{"formula": "orthorhombic Ga2Al2Sb3As", "sg": "Pmm2, #25", "xc": "LDA (VWN)", "remark": "doubtful: the gap is so narrow that the bands may be crossed or inverted", "calculated energy gap [eV]": 0.1}
{"formula": "triclinic K4PtP2S8", "sg": "P-1, #2", "xc": "PBEsol", "lowest q = 0 optical phonon frequency ν_opt (minus sign if imaginary) [cm-1]": 41.83}
{"formula": "tetragonal Zr8HfTiGa2", "sg": "I4/mmm, #139", "xc": "optPBE-vdW", "remark": "doubtful: it includes the strain energy of another functional's geometry", "enthalpy of mixing ΔH_mix from the P4/mmm end members Zr4TiGa and Zr4HfGa [meV atom⁻¹]": 1.694}
{"formula": "tetragonal Be2CdHgTe4", "sg": "I-4, #82", "xc": "PBEsol+SOC", "lowest q = 0 optical phonon frequency ν_opt (minus sign if imaginary) [cm-1]": 39.96}
{"formula": "monoclinic WV2S2Se4", "sg": "Cm, #8", "xc": "r²SCAN+D3(BJ)", "avg. NN distance at the V site (6 neighbors) [Å]": 2.446}
{"formula": "orthorhombic PbLaKSeTe2", "sg": "Cmcm, #63", "xc": "WC", "harmonic average of the effective mass of holes over crystal directions [m_0]": 0.608}
{"formula": "beta-AgAlO2", "case": "(001)-plane biaxial strain: -2.4%", "lab value": "unstrained AgAlO2 (Pna21): band gap 2.95 eV (powder)", "xc": "PBEsol", "calculated energy gap [eV]": 0.8}
{"formula": "orthorhombic RuIr3", "sg": "Pmmm, #47", "xc": "PBEsol", "DOS within ~0.2 eV of E_F [states/eV per atom]": 0.936, "average band velocity magnitude at E_F [10⁵ m/s]": 5.504, "Drude plasma energy ħω_p averaged over directions [eV]": 9.741, "mean ρ_0 × λ over crystal directions [10⁻¹⁶ Ω m²]": 4.093, "total-energy difference E − E_I4/mmm [meV atom⁻¹]": 7.66}
{"formula": "monoclinic Fr3HBrCl", "sg": "C2/m, #12", "xc": "PBEsol", "cell volume per atom [Å3/atom]": 42}
{"formula": "tetragonal Mn2PtGe", "sg": "P4/mmm, #123", "case": "uniaxial strain ε = -2.4% along [100]", "xc": "r2SCAN", "remark": "without LO-TO splitting", "highest phonon wavenumber at q = 0 (without LO–TO splitting) [cm-1]": 255}
{"formula": "monoclinic Li3TaO4", "sg": "C2/m, #12", "xc": "r²SCAN+D3(BJ)-ATM", "static k value": 32}
{"formula": "tetragonal MnAgZnIn", "sg": "P4mm, #99", "xc": "r2SCAN", "lowest q = 0 optical phonon frequency ν_opt (minus sign if imaginary) [cm-1]": 75.94}